DFT results

When IBrCl2 (No. 2) is calculated with vdW-DF-C09, the atomic volume is 29.4 A^3/atom. When Cu3AuAg6 (C2) is calculated with SevenNet-l3i5 (machine-learned potential), the atomic volume is 16.3 A^3/atom. We ran WC on alpha-cristobalite germanium dioxide and found that its atomic volume is 14.9 A^3/atom. Experiment gives GeO2 (P42/mnm) a volume of 9.26 Å³/atom (diffraction). When Al2Li3La (No. 191) is calculated with MS-PBEl, the atomic volume is 21.2 A^3/atom. We ran r²SCAN+D3(BJ) on monoclinic aluminum niobate (No. 12) (+0.75% uniaxial strain along [010]) and found that its atomic volume is 11.7 A^3/atom. When ZrSi4C3Ge2 (No. 44) is calculated with DFT-LDA, the atomic volume is 14.5 A^3/atom. When Bi2SrO6 (No. 162) is calculated with PET-OMAD-S (machine-learned potential), the atomic volume is 15.9 A^3/atom. In experiments on it, the volume is 15.77 Å³/atom (diffraction). When InCoCa (No. 62) (at 1 GPa) is calculated with MACE-MPA-0 (machine-learned potential), the atomic volume is 21.2 A^3/atom. We ran r²SCAN on Rh8HfCd3 (No. 156) and found that its atomic volume is 16.1 A^3/atom. When IrNi5 (P-62m) (+1.5% biaxial strain in the (0001) plane) is calculated with MACE-MPA-0 (machine-learned potential), the atomic volume is 11.8 A^3/atom. We ran SevenNet-0 (machine-learned potential) on Fe3Se3S (No. 166) and found that its atomic volume is 17.4 A^3/atom. When LaV2O6 (C2/m) (+3% biaxial strain in the (010) plane) is calculated with PET-OMat-S (machine-learned potential), the atomic volume is 17.1 A^3/atom. We ran r²SCAN on Zr2HfN2 (No. 71) and found that its atomic volume is 14.4 A^3/atom. We ran MACE-MPA-0 (machine-learned potential) on Cs2InH5 (P4/mmm) and found that its atomic volume is 22.3 A^3/atom. We ran PET-OMat-S (machine-learned potential) on PbCoRuO6 (No. 149) (-2.25% uniaxial strain along [0001]) and found that its atomic volume is 12.3 A^3/atom. When magnesium hexafluorozirconate (No. 123) (+1.6% biaxial strain in the (001) plane) is calculated with DFT-LDA, the atomic volume is 16.6 A^3/atom.